NaCaAsO4 (Pnma): calculated and measured properties

Volume: calculated: r2SCAN 14.21 Å³/atom; PET-OMat-S (machine-learned potential) 14.87 Å³/atom; SevenNet-0 (machine-learned potential) 14.89 Å³/atom; PBE 14.78 Å³/atom | measured: 14.32 Å³/atom (173 K, diffraction)